Computed values

[DFT-LDA] Ca3CdF8 (space group Pm-3m): volume per atom = 12.5 Å³/atom
[DFT (PBEsol)] CaCN2 (calcium cyanamide) (space group R-3m): volume per atom = 14.3 Å³/atom; vs experiment: volume 14.54 Å³/atom (diffraction)
[DFT-LDA] SrZn2N2 (space group P-3m1): volume per atom = 12.7 Å³/atom
[DFT (PBEsol)] Nb10SnPb (space group C2/m), -1.5% axial strain in the [100] direction: volume per atom = 18.1 Å³/atom
[r2SCAN meta-GGA] IrPtSi2 (space group Pmn21): volume per atom = 14.6 Å³/atom
[DFT-LDA] Au2Cd3 (space group P-3m1): volume per atom = 19.9 Å³/atom
[r2SCAN+D4] Mg2SeI2 (space group P-3m1): volume per atom = 28.4 Å³/atom
[vdW-DF-cx] RuAl3 (space group P-3m1): volume per atom = 15.2 Å³/atom
[r2SCAN meta-GGA] CsGeTlCl6 (space group P312): volume per atom = 35.5 Å³/atom
[MACE-MPA-0 (machine-learned potential)] Y3ScO6 (space group R-3), +2% axial strain in the [11-20] direction: volume per atom = 14.6 Å³/atom
[WC] half-Heusler TiPtGe (space group F-43m), -1% axial strain in the [001] direction: volume per atom = 17.5 Å³/atom
[MACE-MPA-0 (machine-learned potential)] Zr2PdZn3In2 (space group P-4m2): volume per atom = 18.1 Å³/atom
[rigid-ion Morse (force field)] Sr3CaSn2O8 (space group Pm): volume per atom = 14.6 Å³/atom
[r2SCAN+rVV10] W3MoSe8 (space group P-6m2), -2.4% biaxial strain in the (0001) plane: volume per atom = 19.9 Å³/atom
[PET-OMAD-S (machine-learned potential)] Ga3AlN2P2 (space group Amm2): volume per atom = 15.2 Å³/atom
[DFT-LDA] Mg3ZnO4 (space group Pm-3m): volume per atom = 9.2 Å³/atom